With DFT (r2SCAN), we obtain for Ni₂Pd₇Sb(311) in C2/m, No. 12 a work function of 4.82 eV.

With DFT-PBEsol, we obtain for the (010) surface of Ti4GaB6 in Cmmm a work function of 4.08 eV.

Calculations on VCo(221) in Pm3̄m, No. 221 with r2SCAN+rVV10 yield a work function of 4.14 eV.

With DFT (r2SCAN), we obtain for the (10-10) surface of Zr3Ti3Cr6Ge5Si in P-62m a work function of 3.76 eV.

Calculations on the (111) surface of tulameenite (FePt₂Cu) with DFT (r2SCAN) yield a work function of 5.14 eV.

With DFT (r2SCAN), we obtain for the (111) surface of Bi3Ni3O11 in Pn-3 a work function of 5.63 eV.

With DFT (r2SCAN), we obtain for TaCoAs₂(112̄3) in P6₃/mmc, No. 194 (treated as non-magnetic) a work function of 4.89 eV.

With DFT (r2SCAN), we obtain for Al₂W₃N₆(010) in Cm, No. 8 a work function of 4.46 eV.

With DFT (r2SCAN), we obtain for the (110) surface of Au in Fm-3m a work function of 5.01 eV. Experiment gives it a work function of 5.37 eV (fcc, (110) face).

Calculations on Mn₃CoNi₂(100) in C2/m, No. 12 with DFT (r2SCAN) yield a work function of 4.26 eV.

Calculations on the (111) surface of antiperovskite Mn3CuN in Pm-3m with DFT (r2SCAN) yield a work function of 4.64 eV.

With DFT (r2SCAN), we obtain for Bi₂Ir₂O₇ pyrochlore(100) a work function of 4.74 eV.

With DFT (r2SCAN), we obtain for CaC₂(100) in P4₂/mnm, No. 136 a work function of 2.87 eV.

With DFT (r2SCAN), we obtain for Zr₄O(221) in Cmce, No. 64 a work function of 3.64 eV.

With r2SCAN+D4, we obtain for rhombohedral Sb(011̄2) a work function of 4.22 eV. When Sb (rhombohedral, R-3m) is measured, the work function is 4.55 eV.

Calculations on TcOsSb₄(010) in P2/m, No. 10 with DFT (r2SCAN) yield a work function of 4.64 eV.

With DFT (r2SCAN), we obtain for L21 Ni₂FeSn(311) a work function of 4.36 eV.

With DFT (r2SCAN), we obtain for LiCN(111) in Cmcm, No. 63 a work function of 3.61 eV.

Calculations on CuAu-type NaBi(110) with r2SCAN+rVV10 yield a work function of 3.51 eV.

With DFT (r2SCAN), we obtain for BaNi₉(0001) in P3̄, No. 147 a work function of 2.70 eV.

With DFT (r2SCAN), we obtain for the (105) surface of CdZr2O2 in I4/mmm a work function of 3.47 eV.

With DFT (r2SCAN), we obtain for Mn₂Fe₅(103̄) in P1̄, No. 2 a work function of 4.42 eV.

Calculations on the (110) surface of FeB-type MnB in Pnma with DFT (r2SCAN) yield a work function of 4.50 eV.

With DFT (r2SCAN), we obtain for Co₃Ni₄Cu(011̄5) in R3̄m, No. 166 a work function of 4.85 eV.

Calculations on GdCo₂Ga₂(103) in I4/mmm, No. 139 with DFT (r2SCAN) yield a work function of 4.32 eV.

Calculations on Mn₄Ge(100) in I4/m, No. 87 with DFT (r2SCAN) yield a work function of 3.56 eV.

Calculations on Zr₂Os₃Zn(112̄0) in P6₃/mmc, No. 194 with DFT (r2SCAN) yield a work function of 4.28 eV.

With r2SCAN+rVV10, we obtain for Co₄Pd(100) in I4/m, No. 87 a work function of 4.49 eV.

With DFT-PBEsol, we obtain for VNiGe(210) in Pnma, No. 62 (treated as non-magnetic) a work function of 4.80 eV.

With DFT (r2SCAN), we obtain for VN(101̄4) in P6₃/mmc, No. 194 a work function of 3.60 eV. In experiments on VN (Fm-3m), the work function is 2.75 eV (thermionic emission).

Calculations on MoMnC(111̄) in P2₁/c, No. 14 with DFT (r2SCAN) yield a work function of 3.88 eV.

With DFT (r2SCAN), we obtain for Hf₃PtC₂(101̄0) in P6₃/mmc, No. 194 a work function of 3.91 eV.